Mg₄CdO₅ (I4/m)
functional: MACE-MPA-0 (machine-learned potential)
bulk modulus: 142 GPa

InGaAlP3 (P3m1)
functional: PET-MAD-S 1.6 (machine-learned potential)
Voigt–Reuss–Hill shear modulus: 40.01 GPa
VRH-averaged elastic modulus E: 101.6 GPa
C11: 133.7 GPa
C12: 46.15 GPa
C13: 38.25 GPa
C33: 149.1 GPa

Al₅NP₃As (Imm2)
functional: GGA-PBEsol
remark: without LO-TO splitting
highest Γ-point phonon frequency: 509 cm-1

ScInN2 (P4/mmm)
functional: GGA-PBEsol
remark: without LO-TO splitting
highest Γ-point phonon frequency: 507 cm-1

Sr₂HfSnO₆ (P4/mmm)
functional: SevenNet-0+D3(BJ) (machine-learned potential)
formation energy per atom: -2.93 eV per atom

SrCd₃F₈ (Pm3̄m), at p = 2 GPa
functional: GGA-PBEsol
lowest optical phonon frequency at Γ (imaginary shown as negative): 71.96 cm-1
direction-averaged optical dielectric constant: 2.706
isotropically averaged refractive index n(λ → ∞): 1.645
double refraction (n_e − n_o): 0.000

GeS, sheet, -0.75% in-plane biaxial strain
functional: PBE+D3(BJ)
energy relative to the unstrained structure: 1.162 meV per atom
mean in-plane 2D stress (positive = tensile): -0.627 N/m

HgBe₃S₃Se (P3m1)
functional: MACE-MPA-0 (machine-learned potential)
Voigt–Reuss–Hill shear modulus: 36.36 GPa
VRH-averaged elastic modulus E: 93.73 GPa
C11: 111.2 GPa
C12: 43.12 GPa
C13: 48.44 GPa
C33: 181.5 GPa

MgCdCl₄, sheet, uniaxial strain of -1% in the sheet plane, transverse to the shortest primitive vector
functional: PET-MAD-S 1.6+D3(BJ) (machine-learned potential)
energy relative to the unstrained structure: 0.419 meV per atom
uniaxial stress (tension positive): -0.341 N/m

MnFe₂Co₂Ni₇ (Pmmm)
functional: WC
density of states N(E) averaged over approximately E_F ± 0.4 eV: 0.905 states/eV per atom
spin polarisation of the electronic states near the Fermi level: -31.67 %
maximum site-projected spin moment: 3.113 μB

Mg₂CdZnS₄ (Pm)
functional: HSE06@PBE
calculated min. direct gap: 3.201 eV

TiMo₃N₄ (P6̄m2)
functional: GGA-PBEsol
density of states N(E) averaged over approximately E_F ± 0.2 eV: 0.443 states/eV per atom

Pt5Ga3 (Cmmm)
functional: MACE-MPA-0 (machine-learned potential)
cell volume per atom: 15.2 Å^3/atom
expt.: volume = 14.74 Å³/atom (diffraction)

HfTiMo₂Si₄ (Pm)
functional: PET-OMat-S (machine-learned potential)
bulk modulus: 174 GPa

Ge₃Sn (P4̄m2)
functional: PET-OMAD-S (machine-learned potential)
formation energy per atom: 0.04 eV per atom

layered perovskite Sr₂Nb₂O₇ (Cmc2₁), biaxially strained by -1% in the (100) plane
functional: GGA-PBEsol
calculated min. direct gap: 2.773 eV
expt.: unstrained Sr2Nb2O7 ((110) layered perovskite, Cmc21): band gap = 4.1 eV

WMo₃S₆Se₂ (P3m1), biaxially strained by +2% in the (0001) plane
functional: PBE+D3(BJ)
energy relative to the unstrained structure: 11.06 meV per atom
half-trace of the in-plane stress tensor (compression negative): 5.021 GPa

Mg₂Zn₂TeSe₃ (Fmm2), +1.5% (001) biaxial strain, out-of-plane dimension fixed
functional: GGA-PBE
average nearest-neighbor distance: 2.574 Å
d_min(Zn–first shell): 2.525 Å
distance from Zn to its farthest first-shell neighbor: 2.680 Å

Li8GeO6 (P63cm), -0.5% uniaxial strain along [1-100]
functional: GGA-PBEsol
electron effective mass m*: 0.61 m_e

CuAl₃ (Pm3̄m)
functional: GGA-PBEsol
bulk modulus: 101 GPa

Ba₃SnTi₂O₉ (P4/mmm), biaxially strained by +1% in the (100) plane
functional: GGA-PBE
calculated min. direct gap: 1.964 eV

MgCoO₂ (R3̄m)
functional: GGA-PBEsol
lowest optical phonon frequency at Γ (imaginary shown as negative): 224.0 cm-1

Ca₃Cu₂O₄Cl₂ (I4/mmm), +2.4% strain along [001], no Poisson relaxation
functional: r2SCAN+D3(BJ)-ATM
density of states N(E) averaged over approximately E_F ± 0.4 eV: 0.137 states/eV per atom

Nb2Se3 (P21/m), -1.2% uniaxial strain along [100]
functional: PET-OMAD-S (machine-learned potential)
energy relative to the unstrained structure: 0.838 meV per atom
uniaxial stress (+ tensile, − compressive): -1.179 GPa